Computed values

We ran MACE-MPA-0 (machine-learned potential) on a neutral arsenic antisite on the tantalum site (As_Ta) in NbTaAsP (space group Imm2, #44) (36-atom cell, from the pure elements) and found that its formation enthalpy is 3.01 eV. When InAs is calculated with DFT (LDA), the volume is 27.4 A^3/atom. Experiment gives it a volume of 27.79 Å³/atom (diffraction).